Calculated properties

WC predicts that MgSnN2 (space group P3m1) (+1.6% biaxial strain in the (11-20) plane) has a computed band gap of 0.00 eV. In the lab, unstrained MgSnN2 (alloy, Fm-3m) shows a band gap of 2.3 eV.
PBEsol0 predicts that zinc-blende aluminum nitride (under 3 GPa) has a computed band gap of 5.25 eV. In experiments on AlN (zincblende, F-43m) at ambient pressure, the band gap is 5.34 eV.
PET-MAD-S 1.6 (machine-learned potential) gives beta-sodium disulfide (ε_biax = +3% in the (112̄0) plane) a volume of 22.8 Å³ per atom. Experiment gives unstrained NaS (R-3m) a volume of 26.23 Å³/atom (diffraction).
AM05 gives KMgScN2 (space group P-4m2) (+0.8% uniaxial strain along [001]) a computed smallest direct gap of 2.499 eV.
PBE+D3 predicts that orthorhombic GeSiO₄ (space group Cmmm) (+1.6% axial strain in the [100] direction) has a hole mass (harmonic mean over directions) of 1.393 m_e, an energy relative to the unstrained cell of 3.080 meV/atom and a uniaxial stress, positive in tension of 6.816 GPa.
DFT (LDA) predicts that InAl3P2As2 (space group Pm) (+1.6% biaxial strain in the (001) plane) has a computed smallest direct gap of 1.023 eV.
DFT-PBE predicts that cubic MnPd (space group Pm3̄m) (remark: not the ground state) has a net moment of 2.19 μB per atom.
DFT-r2SCAN gives orthorhombic Ti₃Hf₂C₂N₃ (space group Imm2) (ε_biax = +1% in the (001) plane) a volume of 10.9 Å³ per atom.